Simulation summary

Crystal  Symmetry  Case  Functional  Remark  Theoretical band gap [eV]  experimental value
L12 Fe₃Ga  -  -  PBEsol+DMFT  -  0.00  -
In2TeSe  P-6m2  -  BLYP+D3(BJ)  -  0.00  -
HfSnW2O10  Cm  -  GW (G₀W₀@r2SCAN)  -  1.76  -
cubic Sn₄GaS₈  F-43m, No. 216  -  optB86b-vdW  -  0.00  -
tetragonal AgAlSnTe₄  I-4, No. 82  -  BEEF-vdW  -  0.66  -
Mg4Zn4Se7Te  P3m1  -  GW (G₀W₀@r2SCAN)  -  2.26  -
rhombohedral Mg₂GaAl₃O₈  R3m, No. 160  -  evGW0@r2SCAN  -  6.86  -
monoclinic C₂H₅O₃Re  P2₁/c, No. 14  at 6 GPa  r2SCAN+D3(BJ)  -  3.46  -
trigonal Hg₂ZnSb₂  P3m1, No. 156  -1% biaxial strain in the (0001) plane  HSE  -  0.00  -
rocksalt cadmium oxide  -  +2% biaxial strain in the (001) plane, other dimensions held  HSE  doubtful  0.74  unstrained CdO (Fm-3m): optical gap = 2.3 eV (direct)
NiAs-type NbS  P63/mmc  -3% uniaxial strain along [1-100]  HSE12  -  0.00  -
trigonal KAgPtF₆  P312, No. 149  +2% biaxial strain in the (0001) plane  DFT-LDA  -  2.05  -
monoclinic Cu₂B₂S₃Se  Pc, No. 7  +3% uniaxial strain along [100], other dimensions held  GGA-PBEsol  -  1.51  -
hexagonal Au₂InBi₂  P6₃/mmc, No. 194  at 4 GPa  MS-B86bl  -  0.00  -
Ni3S  C2/m  -  r²SCAN  -  0.00  -
monoclinic Ti₂V₄MoWSi₄  Cm, No. 8  -  GGA-PBEsol  -  0.00  -
SnSe2  P21/c  -  DFT-LDA  -  1.47  SnSe2 (P-3m1): band gap = 1.02 eV
tetragonal VRh₈  I4/mmm, No. 139  at 9 GPa  HSE  -  0.00  -
monoclinic C₆Cl₂N₂S₄  P2₁/c, No. 14  +2.4% biaxial strain in the (001) plane  HSE06+D3  -  1.56  -
monoclinic Ba₂LaNbO₆  C2/m, No. 12  -  HSE  -  4.63  -
MnPb3O8  R-3m  -  HSE  -  1.09  -
NaAlSe2  I-42d  -1.6% uniaxial strain along [110]  SCAN+rVV10  -  3.29  -
monoclinic cadmium metasilicate  -  -  HSE  -  4.42  band gap = 5.1 eV (powder, 10 K, synchrotron UV-VUV luminescence excitation edge)
beta-lead dioxide  -  +1% biaxial strain in the (110) plane, other dimensions held  r²SCAN  -  0.00  unstrained PbO2 (β, P42/mnm): optical gap = 1.7 eV
tetragonal PdAu₂Zn₅  I4/mmm, No. 139  at 12 GPa  LAK  -  0.00  -
Ge3Si6C5  R3m  at 3 GPa  GFN1-xTB (tight binding)  doubtful: it relaxed to a cell whose proportions differ from the given one's by over 8%  0.00  -
Ag8Al3Ga3  Pm  Pm order with 29% unlike pairs  r²SCAN  -  0.00  -
LaTi2FeO6  R3  -  vdW-DF-C09  -  0.00  -
triclinic Ta₂Sb₂SO  P-1, No. 2  -  WC  -  0.00  -
rhombohedral BaCa₃Rh₆Cu₂  R3m, No. 160  -3.6% uniaxial strain along [0001], other dimensions held  HSE  -  0.00  -
rhombohedral Mn₃Cr₅Fe₃Si₅  R3m, No. 160  +3% biaxial strain in the (0001) plane  r²SCAN  doubtful  0.00  -
orthorhombic C₄H₁₂Si  Pnma, No. 62  at 2 GPa  DD-PBE0  -  9.64  -